Computed values

Crystal; Symmetry; Case; experiment; Theory; Remark; ω_max(Γ) [cm⁻¹]
ZrAuCuAl; F-43m; on the lattice of ZrNiCuAl; -; HSE06; without LO-TO splitting; 300
CdHgZn2S4; I-42m; -; -; PBEsol; without LO-TO splitting; 313
Sr2Au3Ge; R-3m; +1.5% (0001) biaxial strain; -; HSE06; without LO-TO splitting; 139
Rb3CdH5; I4/mcm; +2.4% (001) biaxial strain; -; PBEsol; without LO-TO splitting; 1427
nine-layer rhombohedral BaRuO3; -; -3.6% [11-20] uniaxial strain, lateral dimensions fixed; unstrained BaRuO3 (9-layer polytype, R-3m): highest zone-centre phonon 625 cm⁻¹ (single crystal, 300 K, Raman scattering); PET-OMat-S (machine-learned potential); without LO-TO splitting; 638
Ru2PdPtO8; Immm; -; -; PET-OMat-S (machine-learned potential); without LO-TO splitting; 689
Sc3AgAl2; P4/mmm; -; -; PBEsol; without LO-TO splitting; 289
Bi2SO6; C2/c; -; -; MACE-MPA-0+D3(BJ) (machine-learned potential); without LO-TO splitting; 1063
Sr2GaSbO6; I4/m; -; -; PBEsol; without LO-TO splitting; 751
AuPd4In; P3m1; -; -; PBEsol; without LO-TO splitting; 223
H4PbNCl3; R3; pressure: 4 GPa; -; PBEsol; without LO-TO splitting; 3291
SnAlF5; Immm; -; -; r2SCAN; without LO-TO splitting; 607
HfNb2Mo; P4/mmm; under +3% shear between [001] and [100]; -; PET-OMAD-S (machine-learned potential); without LO-TO splitting; 213
Mg3Pd6Ag2Au; C2/m; +0.8% (001) biaxial strain; -; EAM (force field); "doubtful: it relaxed to a cell whose proportions differ from the given one's by over 8%; without LO-TO splitting"; 332
BaLaCuS4; I4mm; -; -; r2SCAN; without LO-TO splitting; 300
Ti3Ru; Immm; (001) in-plane biaxial strain of +2%, no out-of-plane cell relaxation; -; PET-MAD-S 1.6 (machine-learned potential); without LO-TO splitting; 267
Pb3Sn3S4Se2; P3m1; +1% uniaxial strain parallel to [0001]; -; r2SCAN; without LO-TO splitting; 234
Sr2AgCuS4; C2/m; -; -; PBEsol; without LO-TO splitting; 328
Cs2K2Mg4SbAs3; I4mm; +0.75% (001) biaxial strain; -; HSE06; without LO-TO splitting; 307
T′-La2CuO4; I4/mmm; -; La2CuO4 (Cmce): highest zone-centre phonon 684 cm⁻¹ (10 K, infrared reflectance with Kramers-Kronig analysis); r2SCAN; without LO-TO splitting; 493
CdSe; P3_121; -; -; BLYP; without LO-TO splitting; 180
AgCu2VSe4; P-42m; -; -; HSE06; without LO-TO splitting; 350
Sc2S3; R-3; -; -; r2SCAN; without LO-TO splitting; 353
ZrNbN2; Pmma; -; -; HSE06; without LO-TO splitting; 677